Calculated properties

NbMnCoIn (space group F-43m); DFT-PBEsol; ρ_calc: 9.492 g cm⁻³; average nearest-neighbor distance ⟨dNN⟩: 2.634 angstrom; lattice parameter along the a axis: 6.082 angstrom; average distance from the In site to its 8 nearest neighbors: 2.634 angstrom
rock-salt NbC (space group Fm-3m), +0.8% biaxial strain in the (001) plane; DFT-PBE; ρ_calc: 7.635 g cm⁻³; average nearest-neighbor distance ⟨dNN⟩: 2.235 angstrom; shortest center-to-vertex distance in the Nb coordination polyhedron: 2.235 angstrom; longest Nb bond length in the first coordination shell: 2.259 angstrom; (001) out-of-plane strain: -0.288 % [experiment: unstrained NbC (cubic, Fm-3m): density 7.82 g/cm³ (theoretical (fully dense))]
ordered SnSe0.5Te0.5 (space group R-3m, no. 166); DFT-PBEsol; ρ_calc: 6.461 g cm⁻³; average nearest-neighbor distance ⟨dNN⟩: 3.023 angstrom; lattice parameter along the a axis: 4.328 angstrom; c: 21.10 angstrom; average distance from the Sn site to its 6 nearest neighbors: 3.057 angstrom
ordered InSe0.75S0.25 (space group P3m1, no. 156), P3m1 chemical order, 0% hetero-pairs; PBE+D3(BJ); ρ_calc: 5.356 g cm⁻³; average nearest-neighbor distance ⟨dNN⟩: 2.624 angstrom; lattice parameter along the a axis: 3.986 angstrom; c: 32.81 angstrom
Te3MoO12 (space group P4/m); DFT-PBE; ρ_calc: 5.209 g cm⁻³; average nearest-neighbor distance ⟨dNN⟩: 1.916 angstrom; lattice parameter along the a axis: 5.287 angstrom; c: 7.649 angstrom; average distance from the Te site to its 5 nearest neighbors: 1.927 angstrom
La5Sb3 (space group P6_3/mcm, no. 193); DFT-r2SCAN; ρ_calc: 6.630 g cm⁻³; average nearest-neighbor distance ⟨dNN⟩: 3.259 angstrom; lattice parameter along the a axis: 9.575 angstrom; c: 6.686 angstrom; average distance from the Sb site to its 11 nearest neighbors: 3.526 angstrom [experiment: a = 9.42, c = 6.62 Å (D8_8)]
Ru7Co (space group P4/mmm, no. 123); DFT-PBEsol; ρ_calc: 12.25 g cm⁻³; average nearest-neighbor distance ⟨dNN⟩: 2.611 angstrom; lattice parameter along the a axis: 5.282 angstrom; c: 3.723 angstrom; average distance from the Ru site to its 8 nearest neighbors: 2.629 angstrom
Ba2SrSn3O9 (space group P4/mmm, no. 123); DFT-PBE; ρ_calc: 6.617 g cm⁻³; average nearest-neighbor distance ⟨dNN⟩: 2.246 angstrom; lattice parameter along the a axis: 4.163 angstrom; c: 12.49 angstrom; average distance from the Sn site to its 6 nearest neighbors: 2.082 angstrom
Sn2GeAl5 (space group P3m1, no. 156); DFT-r2SCAN; ρ_calc: 4.093 g cm⁻³; average nearest-neighbor distance ⟨dNN⟩: 2.698 angstrom; lattice parameter along the a axis: 4.184 angstrom; c: 11.91 angstrom; average distance from the Al site to its 4 nearest neighbors: 2.701 angstrom
FeNi (space group Pm-3m, no. 221); DFT-PBE; ρ_calc: 8.202 g cm⁻³; average nearest-neighbor distance ⟨dNN⟩: 2.470 angstrom; lattice parameter along the a axis: 2.852 angstrom; average distance from the Ni site to its 8 nearest neighbors: 2.470 angstrom [experiment: FeNi (tetrataenite, P4/mmm): density 8.28 g/cm³]
BaSiCO (space group P3m1, no. 156); DFT-PBEsol; ρ_calc: 5.042 g cm⁻³; average nearest-neighbor distance ⟨dNN⟩: 1.974 angstrom; lattice parameter along the a axis: 3.387 angstrom; c: 6.410 angstrom; average distance from the Si site to its 4 nearest neighbors: 1.932 angstrom
Sc4InYN6 (space group Cm, no. 8); DFT-PBEsol; ρ_calc: 5.413 g cm⁻³; average nearest-neighbor distance ⟨dNN⟩: 2.239 angstrom; lattice parameter along the a axis: 10.72 angstrom; cell parameter along the b axis: 3.239 angstrom; c: 9.155 angstrom; β angle of the conventional unit cell: 115.5 deg
TaVN2 (space group Pmm2, no. 25); DFT-PBE; ρ_calc: 10.92 g cm⁻³; average nearest-neighbor distance ⟨dNN⟩: 2.147 angstrom; lattice parameter along the a axis: 2.791 angstrom; cell parameter along the b axis: 2.872 angstrom; c: 4.928 angstrom; average distance from the V site to its 6 nearest neighbors: 2.143 angstrom
matlockite (PbFCl) (space group P4/nmm); DFT-r2SCAN; ρ_calc: 7.106 g cm⁻³; average nearest-neighbor distance ⟨dNN⟩: 2.719 angstrom; lattice parameter along the a axis: 4.107 angstrom; c: 7.251 angstrom; average distance from the Pb site to its 4 nearest neighbors: 2.535 angstrom [experiment: density 7.05 g/cm³ (matlockite), a = 4.106, c = 7.23 Å (matlockite, 299 K, X-ray diffraction)]
CsCu3HfSe4 (space group P-43m, no. 215); DFT-PBEsol; ρ_calc: 5.364 g cm⁻³; average nearest-neighbor distance ⟨dNN⟩: 2.575 angstrom; lattice parameter along the a axis: 6.326 angstrom; average distance from the Cs site to its 4 nearest neighbors: 3.045 angstrom
Ba2YCo4O8 (space group Cmmm); DFT-PBE; ρ_calc: 6.006 g cm⁻³; average nearest-neighbor distance ⟨dNN⟩: 2.043 angstrom; lattice parameter along the a axis: 3.800 angstrom; cell parameter along the b axis: 26.42 angstrom; c: 4.006 angstrom; average distance from the Co site to its 4 nearest neighbors: 1.925 angstrom
Co2PtMn (space group Pmmm, no. 47); DFT-PBEsol (remark: not the ground state); ρ_calc: 13.23 g cm⁻³; average nearest-neighbor distance ⟨dNN⟩: 2.443 angstrom; lattice parameter along the a axis: 2.591 angstrom; cell parameter along the b axis: 3.414 angstrom; c: 5.219 angstrom; average distance from the Mn site to its 12 nearest neighbors: 2.500 angstrom
TiAg (space group P4/nmm); DFT-PBEsol; ρ_calc: 7.877 g cm⁻³; average nearest-neighbor distance ⟨dNN⟩: 2.751 angstrom; lattice parameter along the a axis: 3.230 angstrom; c: 6.292 angstrom; average distance from the Ag site to its 9 nearest neighbors: 2.816 angstrom [experiment: a = 2.903 Å]
Zn5Se2Te3 (space group R3m); DFT-PBE; ρ_calc: 5.309 g cm⁻³; average nearest-neighbor distance ⟨dNN⟩: 2.560 angstrom; lattice parameter along the a axis: 4.253 angstrom; c: 51.96 angstrom; average distance from the Zn site to its 4 nearest neighbors: 2.604 angstrom
CoCuAl6 (space group P-6m2); DFT (LDA); ρ_calc: 4.175 g cm⁻³; average nearest-neighbor distance ⟨dNN⟩: 2.415 angstrom; lattice parameter along the a axis: 4.187 angstrom; c: 7.449 angstrom; average distance from the Co site to its 11 nearest neighbors: 2.581 angstrom
SrRuO3 (space group I4/mcm), at 5 GPa; DFT-PBEsol; ρ_calc: 6.788 g cm⁻³; average nearest-neighbor distance ⟨dNN⟩: 2.066 angstrom; minimum pair distance r_min around Ru sites: 1.955 angstrom [experiment: SrRuO3 (orthorhombic perovskite, Pnma) at ambient pressure: density 6518 kg/m³]
InAl2GaSe6 (space group Cm); DFT-PBE; ρ_calc: 4.439 g cm⁻³; average nearest-neighbor distance ⟨dNN⟩: 2.458 angstrom; lattice parameter along the a axis: 19.19 angstrom; cell parameter along the b axis: 3.825 angstrom; c: 7.377 angstrom; β angle of the conventional unit cell: 100.1 deg
LaAl4 (space group I4/mmm, no. 139); DFT-r2SCAN; ρ_calc: 3.876 g cm⁻³; average nearest-neighbor distance ⟨dNN⟩: 2.752 angstrom; lattice parameter along the a axis: 4.347 angstrom; c: 11.19 angstrom; average distance from the La site to its 16 nearest neighbors: 3.437 angstrom [experiment: density 4.08 g/cm³ (tetragonal, X-ray density), a = 4.43 Å (BaAl4 type)]
Au3Ag2Cu2Al2 (space group P3m1, no. 156); DFT-PBEsol; ρ_calc: 12.00 g cm⁻³; average nearest-neighbor distance ⟨dNN⟩: 2.628 angstrom; lattice parameter along the a axis: 4.383 angstrom; c: 8.218 angstrom; average distance from the Al site to its 14 nearest neighbors: 2.890 angstrom
Fe2CoCu (space group Pmmm); DFT-PBEsol; ρ_calc: 8.863 g cm⁻³; average nearest-neighbor distance ⟨dNN⟩: 2.438 angstrom; lattice parameter along the a axis: 2.487 angstrom; cell parameter along the b axis: 3.555 angstrom; c: 4.963 angstrom; average distance from the Cu site to its 12 nearest neighbors: 2.508 angstrom
InAlSe3 (space group R32, no. 155); DFT-PBEsol; ρ_calc: 5.497 g cm⁻³; average nearest-neighbor distance ⟨dNN⟩: 2.589 angstrom; lattice parameter along the a axis: 6.667 angstrom; c: 17.84 angstrom; mean distance between the Se site and its first-shell neighbors: 2.608 angstrom
GaAlNSb (space group Pmm2); DFT-PBE; ρ_calc: 5.093 g cm⁻³; average nearest-neighbor distance ⟨dNN⟩: 2.159 angstrom; lattice parameter along the a axis: 3.295 angstrom; cell parameter along the b axis: 4.024 angstrom; c: 5.716 angstrom; average distance from the Sb site to its 4 nearest neighbors: 2.721 angstrom
tungsten phosphide (space group P-6m2, no. 187); DFT-PBE; ρ_calc: 12.17 g cm⁻³; average nearest-neighbor distance ⟨dNN⟩: 2.468 angstrom; lattice parameter along the a axis: 3.246 angstrom; c: 3.212 angstrom; average distance from the P site to its 6 nearest neighbors: 2.468 angstrom [experiment: WP (MnP type, Pnma): density 12.06 g/cm³ (direct density measurement)]
La3Pb7 (space group Cmmm, no. 65); DFT-PBEsol; ρ_calc: 10.51 g cm⁻³; average nearest-neighbor distance ⟨dNN⟩: 3.338 angstrom; lattice parameter along the a axis: 4.759 angstrom; cell parameter along the b axis: 25.81 angstrom; c: 4.805 angstrom; mean distance between the Pb site and its first-shell neighbors: 3.397 angstrom
NiPt (space group Pm-3m, no. 221), at 1.5 GPa; DFT-PBEsol; ρ_calc: 16.62 g cm⁻³; average nearest-neighbor distance ⟨dNN⟩: 2.544 angstrom; minimum pair distance r_min around Pt sites: 2.544 angstrom
Au2Pb (space group Fd-3m), +3.6% biaxial strain in the (110) plane; DFT-r2SCAN; ρ_calc: 14.87 g cm⁻³; average nearest-neighbor distance ⟨dNN⟩: 2.962 angstrom; shortest center-to-vertex distance in the Au coordination polyhedron: 2.732 angstrom; longest Au bond length in the first coordination shell: 2.947 angstrom; (110) out-of-plane strain: -3.969 %
SnGe2O6 (space group C222); DFT (LDA); ρ_calc: 3.720 g cm⁻³; average nearest-neighbor distance ⟨dNN⟩: 1.746 angstrom; lattice parameter along the a axis: 5.445 angstrom; cell parameter along the b axis: 9.683 angstrom; c: 6.096 angstrom; average distance from the Ge site to its 4 nearest neighbors: 1.725 angstrom